DFT (PBEsol) run on NbTaY2O8 (C2) finished: calculated band gap = 3.62 eV
DFT (PBE) run on SnTiSe4 (P2/m) finished: calculated band gap = 0.00 eV
DFT-LDA run on In2BrI (Cm), +1% biaxial strain in the (001) plane finished: calculated band gap = 0.54 eV
DFT (PBE) run on cassiterite (SnO2) (remark: doubtful: the gap is so narrow that the bands may be crossed or inverted) finished: calculated band gap = 0.05 eV; vs experiment: band gap = 3.6 eV (bulk)
DFT (PBE) run on NiCo4Hf5 (P4/mmm) finished: calculated band gap = 0.00 eV
WC run on ZnCdMgSe3 (P3m1) finished: calculated band gap = 0.95 eV
HSE06@PBE run on PbAs2S4 (Pnma) finished: calculated band gap = 1.39 eV
DFT (PBEsol) run on TiZrPbSrO6 (F-43m) finished: calculated band gap = 2.42 eV
HSE06@PBE run on InPS4 (I-4), +3% uniaxial deformation along [100], cell otherwise fixed finished: calculated band gap = 3.30 eV; vs experiment: unstrained InPS4 (I-4): band gap = 3.44 eV
LDA (VWN) run on SnGe3Te4 (C2/m), -3.6% uniaxial deformation along [100], cell otherwise fixed finished: calculated band gap = 0.00 eV
DFT (PBE) run on AlHf (Pmma) finished: calculated band gap = 0.00 eV
GW (G0W0@PBE) run on w-BN (P63mc) finished: calculated band gap = 6.82 eV; vs experiment: BN (hexagonal layered, P63/mmc): band gap = 6.08 eV (two-photon excitation spectroscopy)
GW (G0W0@PBE) run on MgO, at 20 gigapascals finished: calculated band gap = 8.42 eV; vs experiment: MgO (Fm-3m) at ambient pressure: band gap = 7.8 eV
r²SCAN+D4+SOC run on MgSr2TeO6 (P4/mmm), P4/mmm order with 33% unlike pairs finished: calculated band gap = 0.00 eV
HSE06 hybrid DFT run on 15R-SiC, +1% biaxial strain in (0001), no Poisson relaxation finished: calculated band gap = 2.85 eV; vs experiment: unstrained SiC (15R, R3m): band gap = 2.9 eV (indirect)
HSE06@PBE run on AuPF4 (Cmmm) finished: calculated band gap = 0.00 eV
HSE06@PBE run on SbNbO4 (Cmmm) finished: calculated band gap = 1.41 eV; vs experiment: SbNbO4 (Pna21): band gap = 3.1 eV (powder, diffuse reflectance)
GW (G0W0@PBE) run on ZrTiO4 (Cmmm), with the lattice vectors of HfZrO4 finished: calculated band gap = 3.18 eV; vs experiment: unstrained ZrTiO4 (alloy, Pbcn): band gap = 3.65 eV (diffuse reflectance at room temperature)
r2SCAN meta-GGA run on ZrHfPbBaO6 (Pmmm), +2% uniaxial strain parallel to [010] finished: calculated band gap = 3.91 eV
DFT (PBEsol) run on Sn4CuAu3 (C2/m) finished: calculated band gap = 0.00 eV
DFT (PBEsol) run on Ga2InYO6 (P-3m1), (0001) in-plane biaxial strain of +3% finished: calculated band gap = 1.77 eV
r2SCAN meta-GGA run on HgZnCd3SeTe4 (C222) finished: calculated band gap = 0.74 eV
WC run on Cd5MgS3Te3 (Pm) finished: calculated band gap = 0.62 eV
PBE0 run on CoLiF4 (I41/amd) finished: calculated band gap = 4.59 eV
GW (G0W0@PBE) run on rutile TiO2 (P42/mnm), -1.5% biaxial strain in the (110) plane finished: calculated band gap = 3.31 eV; vs experiment: unstrained TiO2 (rutile, P42/mnm): band gap = 3.03 eV
HSE06@PBE run on Ga3InSe4 (P3m1) finished: calculated band gap = 1.30 eV
PBE+rVV10L run on ZnSn3O4 (P4mm) finished: calculated band gap = 1.22 eV
DFT (PBEsol) run on beta-tin-type InSb (I-4m2), +1.6% biaxial strain in (001), no Poisson relaxation finished: calculated band gap = 0.00 eV; vs experiment: unstrained InSb (sphalerite, F-43m): band gap = 0.18 eV (at Γ)
DFT (PBE) run on B2 LaMg, (001) in-plane biaxial strain of -3% finished: calculated band gap = 0.00 eV; vs experiment: unstrained LaMg (Pm-3m): band gap = 0 eV (a metal, no gap)
SCAN run on Al4AsSb3 (I-42m), (001) in-plane biaxial strain of -1.2% finished: calculated band gap = 1.26 eV
HSE06@PBE run on Si2N2O (Cmc21), (001) in-plane biaxial strain of -2.4% finished: calculated band gap = 6.91 eV
r2SCAN meta-GGA run on Zn3Sn2SSe4 (Cm) finished: calculated band gap = 0.00 eV